DFT results

GeSi2N4 [Imma] by GFN1-xTB (tight binding) => atomic volume 9.4 A^3/atom
AgInSe₂ [P3m1, trigonal] by LDA => atomic volume 26.9 A^3/atom [experiment: AgInSe2 (I-42d): volume = 27.00 Å³/atom (diffraction)]
wolframite NiWO₄ by SevenNet-l3i5 (machine-learned potential) (remark: not the ground state) => atomic volume 11.2 A^3/atom [experiment: volume = 10.65 Å³/atom (diffraction)]
ordered Al₀.₂₅Ga₀.₇₅As [Pm3̄m, cubic] by PBE => atomic volume 19.4 A^3/atom
Mg₅ZnO₆ [C2/m, monoclinic] by rigid-ion Morse (force field) => atomic volume 9.4 A^3/atom
ordered InBr₀.₂₅Cl₀.₂₅I₀.₅ [Cm, monoclinic] by PET-OMat-S (machine-learned potential) => atomic volume 36.3 A^3/atom
SrZn₂Sb₂ [P3̄m1, trigonal] by PBEsol => atomic volume 26.5 A^3/atom [experiment: volume = 27.06 Å³/atom (diffraction)]
AlN [F-43m] by r²SCAN+D4 => atomic volume 10.3 A^3/atom [experiment: AlN (P63mc): volume = 10.43 Å³/atom (diffraction)]
YSc₅N₆ [P2/m, monoclinic] by PBEsol => atomic volume 11.7 A^3/atom
Sb₂Se₃ [Pnma, orthorhombic] by PBE+D3(BJ) => atomic volume 26.4 A^3/atom [experiment: volume = 27.09 Å³/atom (diffraction)]
wurtzite ZnO [P6₃mc, hexagonal] by MACE-MPA-0 (machine-learned potential) => atomic volume 12.4 A^3/atom [experiment: volume = 11.90 Å³/atom (298 K, diffraction)]
In₂GaAs₃ [Imm2, orthorhombic] by PBEsol => atomic volume 26.3 A^3/atom